Calculated properties

[PBEsol] MnAuSb (F-43m) (remark: not the ground state): length of lattice vector a = 6.339 Å [experimental value: a = 6.374 Å (diffraction)]
[MACE-MPA-0 (machine-learned potential)] BaSrHf2O6 (Cmmm): atomic volume = 14.5 Å^3/atom
[rev-vdW-DF2] CdCl2-type cobalt dichloride (R-3m), 2D sheet, 1 layer: conduction band minimum below the vacuum level = 6.27 eV
[LDA] SnPtSSe3 (C2/m) (remark: doubtful: it includes the strain energy of another functional's geometry): E_form = -0.40 eV atom⁻¹
[PBEsol] LaCu2 (10-11) surface (P6/mmm), 13.2 Å film: mean NN distance = 2.623 Å, geometric slab thickness excluding atomic radii = 11.02 Å, shortest nearest-neighbor distance = 2.410 Å
[revPBE+D3] AlSb (F-43m), (110) surface, 13.1 Å film: conduction band minimum below the vacuum level = 4.02 eV [experimental value: electron affinity 3.65 eV (single crystal, (110) face, photoelectric threshold minus gap)]
[LDA] β-Ge3N4 (P63/m), (0001) surface, 6.2 Å film (remark: doubtful: it includes the strain energy of another functional's geometry): surface energy = 2.23 J/m2
[PBE] SnSi5C6 (P3m1), point defect B_C (site 1 of 6), 1 in 18 (remark: doubtful): total spin moment per cell = 0.201 Bohr magnetons, highest spin magnetic moment among all atomic sites = 0.035 Bohr magnetons
[rev-vdW-DF2] SnPtSe4 (P2/m), point defect As_Se (next to 1 Pt and 2 Sn), 1 in 16: average DOS within approximately ±0.4 eV of the Fermi level = 0.239 states/eV per atom
[WC] ScAlN2 (11-20) surface (R-3m), 6.1 Å film: conduction band minimum below the vacuum level = 2.49 eV
[HSE06@PBE] GaAlAs2 (11-20) surface (P3m1), 4.0 Å film: calculated band gap Eg = 2.62 eV
[PBEsol] AuCu3, (111)-cut slab, about 11 Å thick, with Ag for the outermost Cu: vacuum work function = 4.91 eV
[MACE-MPA-0 (machine-learned potential)] Li4C2SO5 (C2): E_form = -1.77 eV atom⁻¹
[WC] Ge11Si3 (P1): calculated largest energy gap near the Fermi level = 0.399 eV, calculated E_LUMO − E_HOMO = 0.399 eV
[HSE06@PBE] P-gold monobromide, 2D sheet, 5 layers: calculated band gap Eg = 2.39 eV
[r2SCAN] iron diantimonide (010) surface (Pnnm), 16.1 Å film (remark: doubtful): surface energy = 1.10 J/m2
[PBEsol+D3(BJ)] MgSiO3 (R3c): me* = 0.43 m0
[PBE] AuIn2 (Fm-3m), (111) surface, 11.6 Å film: vacuum work function = 3.96 eV
[PBE] L12 Fe3Ni (111) surface, 8.0 Å film: vacuum work function = 4.68 eV
[optB86b-vdW] CaCuP (P63/mmc), (11-20) surface, 8.0 Å film (remark: doubtful: it includes the strain energy of another functional's geometry): surface energy = 1.30 J/m2
[SevenNet-l3i5 (machine-learned potential)] Hf2ZrCN2 (10-10) surface (P-3m1), 8.4 Å film: surface energy = 2.55 J/m2
[r²SCAN+SOC] ScTaRu2 (110) surface (Fm-3m), 6.7 Å film (remark: doubtful: it includes the strain energy of another functional's geometry): surface energy = 2.58 J/m2
[PBEsol] CoAl3 (11-20) surface (R-3m), 8.4 Å film: average DOS within approximately ±0.2 eV of the Fermi level = 0.699 states/eV per atom, electron spin polarization in an energy window around EF = -34.43 %, highest spin magnetic moment among all atomic sites = 1.067 Bohr magnetons
[vdW-DF-C09] orthorhombic-I hafnium dioxide: calculated band gap Eg = 3.92 eV [experimental value: HfO2 (phase not stated): band gap 5.6 eV]
[PBE] TiNbN2 (11-20) surface (P3m1), 4.8 Å film: surface energy = 1.26 J/m2
[PBE] tellurium (001) surface (Pm-3m), 9.6 Å film: mean NN distance = 3.050 Å, geometric slab thickness excluding atomic radii = 6.099 Å, shortest nearest-neighbor distance = 3.050 Å
[PBE] InGaAsSb (100) surface (Pmm2), 10.9 Å film: surface energy = 0.35 J/m2
[r²SCAN+D3(BJ)-ATM] Sc2GaAlO6 (R3): calculated largest energy gap near the Fermi level = 4.951 eV, calculated E_LUMO − E_HOMO = 4.951 eV
[PBEsol] WTiO4 (Cm): length of lattice vector a = 12.14 Å, cell length b = 3.886 Å, c-axis lattice parameter = 6.526 Å, lattice angle β of the conventional cell = 110.1 °
[GFN1-xTB (tight binding)] W4SSe7 (P3m1), neutral S-on-Se antisite (site 6 of 7), 36-atom cell: calculated largest energy gap near the Fermi level = 1.112 eV, calculated E_LUMO − E_HOMO = 1.112 eV
[MACE-MPA-0 (machine-learned potential)] Zr2NbN3 (P-3m1), point defect O_N (next to 6 Zr), 1 in 12: energy of substitution = -1.61 eV
[Stillinger-Weber (force field)] Cd2HgSe2S (P3m1): atomic volume = 26.9 Å^3/atom